hexagonal zirconium mononitride (P63/mmc) / PBE / density of states N(E) averaged over approximately E_F ± 0.2 eV 0.370 states/eV per atom / mean Fermi velocity ⟨v_F⟩ 4.610 10⁵ m/s
willemite-II Si3N4 (I-43d), -2% biaxial strain in the (001) plane / PET-OMAD-S (machine-learned potential) / volume per atom 9.4 Å³ per atom; vs experiment: unstrained Si3N4 (P63/m): volume 10.39 Å³/atom (200 K, diffraction)
AlBN2 (P-4m2), -2% biaxial strain in the (100) plane / GW (G0W0@PBE) / calculated energy gap 4.25 eV
ScAlO3 (R3m), +2% uniaxial strain along [11-20] / LDA (remark: doubtful) / CBM effective mass 1.47 m_0
tetragonal indium beryllium phosphide (InBeP) (P4/nmm), same cell size and shape as LiBeP / WC / density of states N(E) averaged over approximately E_F ± 0.2 eV 0.433 states/eV per atom
rhombohedral lithium tantalum niobium oxide (Li2TaNbO6) (R3), external pressure of 1.5 GPa / LDA / volume per atom 10.1 Å³ per atom
rhombohedral InSb3Se3Te3 (R3m) / PBE+D3(BJ) / volume per atom 28.5 Å³ per atom
ZB indium(III) phosphide, (001) biaxial strain, ε = -1.2% / GFN1-xTB (tight binding) / lowest zone-centre optic mode frequency (negative when imaginary) 337.3 cm^-1
Sc2InN3 (P-3m1), +3% biaxial strain in the (0001) plane, other dimensions held / LDA (remark: without LO-TO splitting) / highest optical phonon frequency at Γ 584 cm^-1
monoclinic lead tin oxide (Pb2SnO3) (P21/m) / rev-vdW-DF2 / calculated E_g^dir 1.841 eV
Co3Ir (Pmm2) / SevenNet-0 (machine-learned potential) / volume per atom 11.7 Å³ per atom
hexagonal C3Si3N8 (P-6) / PBEsol / volume per atom 8.2 Å³ per atom